DFT results

When TaAl [No. 123] is calculated with PET-OMat-S (machine-learned potential), the volume is 16.8 Å³ per atom.
We ran GW (G₀W₀@PBE) on cristobalite-like GeSe₂ [No. 122] and found that its calculated band gap is 2.37 eV. As measured, GeSe2 (amorphous) has an optical gap of 2.25 eV.
We ran GGA-PBEsol on KF [Fm-3m] and found that its volume is 18.5 Å³ per atom. In experiments on it, the volume is 19.11 Å³/atom (diffraction).
When TiTa₂NbN₄ [No. 119] (on the lattice of TiTa2NbC4) is calculated with GGA-PBE, the density of states within about 0.2 eV of the Fermi level is 0.483 states/eV per atom.
We ran GGA-PBEsol on AlB2-type YB₂ and found that its elastic constant C13 is 87.31 GPa, its elastic constant C33 is 349.6 GPa, its elastic constant C44 is 172.2 GPa, its Drude plasma energy (mean over directions) is 5.272 eV, its Drude plasma energy (in the basal plane) is 5.488 eV and its Drude plasma energy (along c) is 4.812 eV.
When TaNbMo₂ [No. 225] is calculated with GGA-PBEsol, the lattice constant a is 6.390 Å, the density is 11.86 g/cm³ and the mean distance to the nearest neighbour is 2.767 Å.
When orthorhombic CaCl₂ [No. 58] is calculated with HSE06@PBE, the calculated band gap is 7.22 eV. As measured, it has a band gap of 10.5 eV (single crystal, XPS and quantum yield).
When GaAl₂P₂Sb [No. 119] is calculated with GGA-PBEsol, the lowest optical phonon at the zone centre (negative if imaginary) is 70.50 cm⁻¹.